Within r²SCAN, Mn2Au3Ni3 [P-4m2] is found to have a largest single-site spin moment (m_max) of 4.103 μ_B.
Within r²SCAN, tetragonal MnCdTe2 [I-42d, No. 122] (remark: not the ground state) is found to have a largest single-site spin moment (m_max) of 4.321 μ_B.
Within LDA, rhombohedral Cr2Te3 (chromium(III) telluride) [R-3, No. 148] is found to have a largest single-site spin moment (m_max) of 2.506 μ_B. When Cr2Te3 (P-31c) is measured, the ordered moment is 2.78 μB (for Cr, the largest of three Cr sites, by neutron scattering, on a single crystal).
rhombohedral Co2CaB2O7 [R3c, No. 161] was studied in r²SCAN, where its largest single-site spin moment (m_max) equals 2.960 μ_B.
Within r²SCAN, hexagonal ZnMn3ScO8 [P6_3mc, No. 186] is found to have a largest single-site spin moment (m_max) of 3.260 μ_B.
Within r²SCAN, tetragonal CoPbF4 [I4/mcm, No. 140] is found to have a largest single-site spin moment (m_max) of 2.760 μ_B.
Within r²SCAN, orthorhombic MnCaCsO3 [Cmce, No. 64] is found to have a largest single-site spin moment (m_max) of 3.640 μ_B.
Mn6CdO8 [Fm-3m] was studied in PBE+U, where its largest single-site spin moment (m_max) equals 4.270 μ_B.
Within PBE+U, LiCrCO4 [Pnma] is found to have a largest single-site spin moment (m_max) of 2.990 μ_B.
Within r²SCAN, orthorhombic CrVZnO4 [Imma, No. 74] is found to have a largest single-site spin moment (m_max) of 2.850 μ_B.
Within GGA-PBE, cubic Ca2OsAgO6 [Fm-3m, No. 225] (remark: doubtful) is found to have a largest single-site spin moment (m_max) of 0.915 μ_B.
monoclinic Co2Si5P7 [P2_1, No. 4] was studied in GGA-PBE, where its largest single-site spin moment (m_max) equals 0.000 μ_B.
Within r²SCAN, BiCrVO6 [P42nm] is found to have a largest single-site spin moment (m_max) of 2.780 μ_B.
Within GGA-PBE, trigonal NiBr2 (nickel(II) bromide) [P-3m1, No. 164] is found to have a largest single-site spin moment (m_max) of 1.402 μ_B. Measurements on NiBr2 (R-3m) find an ordered moment of 2 μB (for Ni).
Within r²SCAN, orthorhombic Nb2FeAlBa4O12 [Amm2, No. 38] (uniaxial strain ∥ [010]: +4.5%, transverse dimensions constant) is found to have a largest single-site spin moment (m_max) of 4.073 μ_B.
Within GGA-PBEsol, LiVF3 [P63/mmc] (on the lattice of LiTaF3) is found to have a largest single-site spin moment (m_max) of 2.241 μ_B.
Bi2FeScO6 [R3] was studied in LDA+U, where its largest single-site spin moment (m_max) equals 4.097 μ_B.
orthorhombic Cu2LiF5 [Cmcm, No. 63] (ε_[001] = +2.4%, uniaxial) was studied in HSE, where its largest single-site spin moment (m_max) equals 0.837 μ_B.
Within PBE+U, monoclinic Mn2Tl7RbO6 [C2/m, No. 12] is found to have a largest single-site spin moment (m_max) of 4.450 μ_B.
Within PW91, tetragonal NaFeAs (sodium iron arsenide) [P4/nmm, No. 129] ((001) in-plane biaxial strain of -3%) is found to have a largest single-site spin moment (m_max) of 1.562 μ_B. As measured, unstrained NaFeAs (P4/nmm) has an ordered moment of 0.17 μB (for Fe).
Within LDA, trippkeite (copper(II) metaarsenite) (remark: doubtful: the run may have ended in a false, metastable or unconverged electronic or spin state) is found to have a largest single-site spin moment (m_max) of 0.000 μ_B.
Cu7NiO8 [R-3m] was studied in PBE+U, where its largest single-site spin moment (m_max) equals 1.740 μ_B.
Within GGA-PBE, tetragonal NiRu4Mo3B2 [P4/mbm, No. 127] is found to have a largest single-site spin moment (m_max) of 0.000 μ_B.
rhombohedral AlFeBi2O6 [R3, No. 146] ((0001) in-plane biaxial strain of -0.75%) was studied in LDA, where its largest single-site spin moment (m_max) equals 4.087 μ_B.
Within HSE, a sheet of CrOCl is found to have a largest single-site spin moment (m_max) of 2.930 μ_B.
orthorhombic VTi11O24 [Pmm2, No. 25] was studied in r²SCAN, where its largest single-site spin moment (m_max) equals 0.693 μ_B.
rhombohedral perovskite lanthanum chromite was studied in r²SCAN, where its largest single-site spin moment (m_max) equals 2.709 μ_B. Experiment gives LaCrO3 (perovskite, Pnma) an ordered moment of 2.8 μB (for Cr).
trigonal V2ScRb3O8 [P-3m1, No. 164] was studied in PBE+U, where its largest single-site spin moment (m_max) equals 0.000 μ_B.
Within r²SCAN, Tl2MnGe2O6 [Fdd2] is found to have a largest single-site spin moment (m_max) of 4.450 μ_B.
MnCl2 [C2/m] (-1% biaxial strain in the (001) plane) was studied in HSE, where its largest single-site spin moment (m_max) equals 4.471 μ_B.
tetragonal GaTiLa2O6 [P4/mmm, No. 123] was studied in HSE, where its largest single-site spin moment (m_max) equals 0.505 μ_B.
Within r²SCAN, rhombohedral Zr4Nd3LaO14 [R-3m, No. 166] is found to have a largest single-site spin moment (m_max) of 2.677 μ_B.